DFT results

Formula; Symmetry; Case; expt.; Functional; Remark; Result
Br6CdV2; C2/m, #12; -; -; r²SCAN+D3(BJ); not the ground state; ΔE_f -1.37 eV atom⁻¹
As4Ca2Ni3Pd; P-4m2, #115; -; -; mBEEF; -; DOS within ~0.4 eV of E_F 0.536 states/eV per atom
Ba3O12Ta4; Im-3m, #229; -; -; MACE-MPA-0 (machine-learned potential); -; ΔE_f -3.09 eV atom⁻¹
Cd3Cl8K3O; P1, #1; closely spaced impurity pair; -; r2SCAN; doubtful: it includes the strain energy of another functional's geometry; pair association energy (negative favors association) 0.517 eV
Mg3YCu3; P63/m; (0001) surface, 8.7 Å film; -; HSE06; -; calculated energy gap 0.00 eV
Al2La6O; Fm-3m, #225; point defect v_La^0, 36-atom supercell, referenced to the pure elements; -; HSE06; doubtful: it includes the strain energy of another functional's geometry; energy of formation 1.17 eV
Cd4S4SeSn(11-20) surface; R3m, #160; film 3.9 angstroms in thickness; -; r2SCAN; -; surface energy per unit area 0.26 J/m^2
AuCuV; Ama2, #40; -; -; PET-OMat-S (machine-learned potential); -; "VRH shear modulus G 45.84 GPa; aggregate Young's modulus Y (VRH) 121.9 GPa; maximum phonon frequency at Γ (simulation cell) 236.2 cm^-1; Voigt-Reuss-Hill Poisson ratio ν_VRH 0.329; longitudinal acoustic velocity (polycrystalline average) 3.893 km s⁻¹; transverse sound velocity v_t of the polycrystalline aggregate 1.964 km s⁻¹"
HgSSe2Zn2; Pm, #6; point defect Ga_Zn (site 2 of 4), substitution level 1/8; -; vdW-DF2; -; substitutional energy 0.80 eV
MnCo2Ge; Fm-3m; Cr substituting for Co, 1 in 16; -; r2SCAN; doubtful; "DOS within ~0.4 eV of E_F 0.298 states/eV per atom; spin polarization near the Fermi level 69.98 %; total spin moment per cell 37.05 μB; maximum local spin moment 3.283 μB"
ZrSnS3Se; P1; -; -; HISS; -; DOS within ~0.4 eV of E_F 0.017 states/eV per atom
D019 Ir3W(10-11) surface; P63/mmc, #194; film 16.1 angstroms in thickness; -; LDA; -; E_vac − E_F 4.92 eV
copper zinc tin sulphide; Pmn21, #31; -; Cu2ZnSnS4 (I-4): formation enthalpy -467.6 kJ/mol; PET-OMAD-S (machine-learned potential); -; ΔE_f -0.49 eV atom⁻¹
AgAlCu2; P4mm, #99; point defect Ag_Cu^0 (8-fold site), 32-atom supercell, referenced to the pure elements; -; PET-OMat-S (machine-learned potential); -; energy of formation 0.47 eV
Ga6S2SeTe3; Cm, #8; -; -; HSE06+D3(BJ); -; calculated energy gap 1.80 eV
AlCu4Sc5; -; (101)-oriented slab, roughly 13 Å in thickness, corresponding to a {510} face of the cubic parent; -; r2SCAN; -; DOS within ~0.2 eV of E_F 0.668 states/eV per atom
AgCuS4Sb; Imma, #74; point defect Sb_Cu^0, periodic cell with 28 atoms; -; r2SCAN; -; DOS within ~0.4 eV of E_F 0.438 states/eV per atom
CGe3Si3Sn; R3m, #160; -; -; r2SCAN; -; "lattice parameter a 3.831 Å; unit-cell edge length c 37.63 Å"
MgSe2SiTe2Tl2; C2, #5; -; -; r2SCAN; -; "transverse sound velocity v_t of the polycrystalline aggregate 1.411 km s⁻¹; Θ_D (elastic) 150.1 K"
rhombohedral barium bismuth oxide; -; Ir-for-Bi substitution (site 2 of 2), 1 in 8; -; BEEF-vdW; -; "total spin moment per cell 2 μB; maximum local spin moment 1.179 μB"
NaSrLaF6; P3; neutral F vacancy (next to 8 F, 2 La, 1 Na and 1 Sr), 27-atom cell; -; PBEsol0; -; "calculated largest eigenvalue gap in the neighborhood of the Fermi level 6.626 eV; calculated energy separation between the highest filled and lowest empty states 2.377 eV; total spin moment per cell 1 μB; maximum local spin moment 0.061 μB"
ordered Mg0.4Cd0.4Hg0.2S(010) surface; Cm, #8; film 8.2 angstroms in thickness; -; PBEsol; -; ionization potential 6.17 eV
ordered Hf0.5Zr0.5Ta2; F-43m, #216; point defect Na_Hf, substitution level 1/4; -; r2SCAN; -; DOS within ~0.4 eV of E_F 1.285 states/eV per atom
copper germanium telluride; Cm, #8; point defect Pt_Cu, substitution level 1/10; -; r2SCAN; -; "lattice parameter a 7.339 Å; cell length b 12.69 Å; unit-cell edge length c 4.274 Å; average bond length at the dopant site (4 nearest neighbors) 2.586 Å; lattice volume change on a per-atom basis 0.484 %"